First-principles data

SnSrO3 (space group P3m1, no. 156) by SCAN (remark: doubtful: it includes the strain energy of another functional's geometry) → formation energy per atom -2.14 eV atom⁻¹
Bi4GaIn3 (space group Pmm2, no. 25), +2.4% biaxial strain in (100), no Poisson relaxation by PBEsol → mean NN distance 3.084 Å, d_min(Bi–first shell) 3.047 Å, maximum first-shell bond length around bismuth 4.021 Å
B2 GaRu (space group Pm-3m, no. 221) by LDA → near-Fermi-level density of states (DOS, window half-width ≈ 0.2 eV) 0.952 states/eV per atom, average electron speed at the Fermi level 4.614 10⁵ m/s, ħω_p (directional average) 7.373 eV, direction-averaged resistivity scaling figure of merit (ρ_0λ) 5.763 10⁻¹⁶ Ω m²
Cs2HfI6 (space group Fm-3m) by PW91 → average volume per atom 46.1 Å^3/atom; vs experiment: volume = 43.46 Å³/atom (diffraction)
BaH2 (space group Fm-3m) by MACE-MPA-0+D3(BJ) (machine-learned potential) → ΔE (vs. P63/mmc phase) 40.93 meV per atom
Zr2ZnMgO6 (space group R3, no. 146) by MACE-MPA-0 (machine-learned potential) → average volume per atom 12.1 Å^3/atom
CPb3 (space group P-4m2), +3% biaxial strain in the (001) plane by PBEsol → near-Fermi-level density of states (DOS, window half-width ≈ 0.2 eV) 0.550 states/eV per atom, average electron speed at the Fermi level 6.417 10⁵ m/s, direction-averaged in-plane stress σ_ip (positive for tension) 1.718 GPa
Ni9PtCo2 (space group P4/mmm, no. 123) by RPBE (remark: doubtful: it includes the strain energy of another functional's geometry) → formation energy per atom 0.02 eV atom⁻¹
FeTe (space group Cmcm, no. 63) by WC (remark: not the ground state) → near-Fermi-level density of states (DOS, window half-width ≈ 0.4 eV) 1.314 states/eV per atom, highest spin moment of any atom 1.583 μB; vs experiment: FeTe (P4/nmm): ordered moment = 2 μB (for Fe, approximate, slightly off-stoichiometric)
Se (space group Pm-3m, no. 221) by r²SCAN → theoretical density 5.899 g/cm3, mean NN distance 2.812 Å, length of lattice vector a 2.812 Å, mean bond length between the Se site and its 6 nearest neighbours 2.812 Å; vs experiment: Se (granular): density = 4.8 g/cm³
Cu2SSe (space group P3m1, no. 156), under biaxial strain of -1.5% in the (0001) plane by SevenNet-0 (machine-learned potential) → average volume per atom 18.1 Å^3/atom
Nb2CaO6 (space group R3, no. 146) by RPBE (remark: doubtful: it includes the strain energy of another functional's geometry) → formation energy per atom -2.60 eV atom⁻¹; vs experiment: Nb2CaO6 (Pbcn): formation enthalpy = -2664 kJ/mol (powder, 298.15 K)